According to DFT-PBEsol, Ba2 Nb1 O6 Sc1 (space group Amm2) (-4.5% (010) biaxial strain) (remark: doubtful) has a reciprocal of the direction-averaged inverse hole effective mass of 0.798 m_0.
At the HSEsol level, Cd1 O3 Si1 (space group P21/c) (uniaxial strain ∥ [010]: -1%) shows a theoretical direct gap E_g,dir of 4.337 eV. In the lab, unstrained Cd1 O3 Si1 (P21/c) shows a band gap of 5.1 eV (powder, 10 K, synchrotron UV-VUV luminescence excitation edge).